Calculated properties

Q: What does TASK give for BaAuO4 [P-1]?
A: The calculated energy band gap is 1.16 eV.

Q: What does PBEsol give for MgGeN2 [I-42d]?
A: The directional harmonic mean hole mass ⟨1/mh*⟩⁻¹ is 0.532 mₑ, the G_VRH is 78.63 GPa, the isotropic Young's modulus in the Voigt–Reuss–Hill (VRH) scheme is 201.9 GPa, the C11 is 243.9 GPa and the C12 is 100.1 GPa.

Task: estimate the optB88-vdW result for SnPb3F4Br4 [Cm] (uniaxially strained by +1.6% along [010]) (remark: doubtful: the cells may differ in a second way, such as a distortion that only some of them made, so their differences needn't come from the stated change).
Answer: volume per atom 28.0 Å³ per atom

Task: estimate the LDA result for Nb2FePtSn2 [I-42d] (remark: doubtful: it includes the strain energy of another functional's geometry).
Answer: formation energy per atom -0.46 eV/atom

Task: estimate the HSE06 result for ZrTaB4 [P6/mmm] (2:2 superlattice).
Answer: DOS within ~0.4 eV of EF 0.166 states/eV per atom

Task: estimate the SCAN result for MgYSn2 [P4/mmm] (+2.25% [001]/[110] shear strain).
Answer: DOS within ~0.2 eV of EF 0.434 states/eV per atom, average Fermi velocity 7.558 10⁵ m/s, E_strain 1.253 meV atom⁻¹ and shearing stress 0.709 GPa

Task: estimate the HSE06+D3(BJ) result for ordered ScClI1.5Br0.5 [P1].
Answer: volume per atom 32.3 Å³ per atom

Task: estimate the HSE06 result for Ca2Pd3As [R-3m].
Answer: formation energy per atom -0.89 eV/atom

Q: What does r2SCAN+D3(BJ) give for PtTe2 [P-3m1]?
A: The DOS within ~0.2 eV of EF is 0.410 states/eV per atom.

Task: estimate the r²SCAN result for cubic Laves phase ScNi2.
Answer: volume per atom 13.4 Å³ per atom
Measurements on it find a volume of 13.72 Å³/atom (diffraction).

Q: What does DD-r2SCANH give for CuNbO3 [C2/m] (biaxially strained by +2.4% in the (001) plane)?
A: The calculated energy band gap is 2.38 eV.
Measurements on unstrained CuNbO3 (C2/m) find a band gap of 2.0 eV (approximate value).

Task: estimate the PET-OMAD-S (machine-learned potential) result for Mg3MoP4 [Pmn2_1].
Answer: volume per atom 23.5 Å³ per atom

Task: estimate the MACE-MPA-0 (machine-learned potential) result for NiCuAg3 [Cm] (pressure: 4 GPa).
Answer: volume per atom 14.9 Å³ per atom

Q: What does HSE06 give for Y2SeSTe [Imm2]?
A: The calculated energy band gap is 2.40 eV.

Q: What does PBEsol give for ordered Ba0.5Ca0.5CuAs0.5P0.5 [C2/m]?
A: The lowest zone-centre optic mode frequency (negative when imaginary) is 74.18 cm⁻¹.

Q: What does r²SCAN give for BaLaPd2Ga2 [P-3m1]?
A: The crystallographic density Dx is 6.927 g/cc, the mean nearest-neighbour distance is 2.838 Å, the a is 4.460 Å, the c-axis lattice parameter is 8.747 Å and the average distance from the La site to its 12 nearest neighbors is 3.227 Å.